Calculated properties

compound  symmetry  system  functional  remark  result  expt.
tetragonal PbSi₄C₅  I-4  -  DFT (PBEsol)  -  volume 11.5 Å³ per atom  -
monoclinic magnesium fluorotitanate  C2/m  -  AK13  -  mean electronic relative permittivity 2.090; long-wavelength refractive index (mean over directions) 1.446  -
orthorhombic La-Au-Ag compound La₂Au₃Ag  Pmm2  -  DFT (PBEsol)  -  longitudinal speed of sound in a polycrystal 2.982 km/s; transverse speed of sound in a polycrystal 1.244 km/s; elastic Debye temperature 146.5 K  -
tetragonal Sc-Ti-Ru-Al compound ScTi₅Ru₂Al₄  I4mm  -  r2SCAN meta-GGA  -  density of states within about 0.4 eV of the Fermi level 0.800 states/eV per atom; highest zone-centre vibration of the computed cell 351.4 cm⁻¹; energy of mixing from Sc3RuAl2 and Ti3RuAl2 in the P4/mmm structure 18.12 meV/atom  -
Cd2PbS2Se  P1  on the lattice of Cd2HgS2Se  DFT (PBEsol)  -  lowest optical phonon at the zone centre (negative if imaginary) 33.50 cm⁻¹  -
Y3AlGeO8  Cm  -  DFT (PBEsol)  without LO-TO splitting  highest zone-center phonon 714 cm⁻¹  -
ZrMoSe3Te  P3m1  +4.5% shear strain between [1-100] and [0001]  MS2  -  density of states within about 0.2 eV of the Fermi level 0.319 states/eV per atom  -
Pt6InSi  P4/mmm  -  r2SCAN+rVV10  -  density of states within about 0.2 eV of the Fermi level 0.492 states/eV per atom  -
trigonal TiPt₂S₂Se₄  P3m1  -  r2SCAN+rVV10  -  formation energy -0.77 eV per atom  -
monoclinic Ti₄CN₃  P2/m  -  DFT (PBEsol)  -  bulk modulus 284 GPa  -
orthorhombic Ca-Pt-Ag compound Ca₆PtAg  Amm2  under uniaxial strain of +1.5% in the [010] direction  TM  -  density of states within about 0.2 eV of the Fermi level 0.748 states/eV per atom  -
rhombohedral In₄BAs₅  R3m  -  MGGAC  -  density of states within about 0.2 eV of the Fermi level 0.035 states/eV per atom  -
stannite Cu₂HgGeS₄  I-42m  +3.38% shear deformation between [001] and [110]  r2SCAN meta-GGA  -  lowest optical phonon at the zone centre (negative if imaginary) 44.26 cm⁻¹  -
tetragonal Pt-Pd-Au compound PtPd₂Au  P4/mmm  -  r2SCAN meta-GGA  -  density of states within about 0.2 eV of the Fermi level 1.124 states/eV per atom; mean Fermi velocity 3.468 10⁵ m/s; Drude plasma energy (mean over directions) 6.668 eV; Drude plasma energy (in the basal plane) 6.691 eV; Drude plasma energy (along c) 6.622 eV; resistivity times mean free path, ρλ (mean over directions) 6.501 10⁻¹⁶ Ω m²  -
monoclinic barium bismuth oxide BaBi₂O₄  C2/m  3 GPa  MACE-MPA-0+D3(BJ) (machine-learned potential)  without LO-TO splitting  highest zone-center phonon 643 cm⁻¹  -
monoclinic dialuminum triselenide  Cc  -  PET-OMAD-S+D3(BJ) (machine-learned potential)  -  volume 23.2 Å³ per atom  volume 24.63 Å³/atom (diffraction)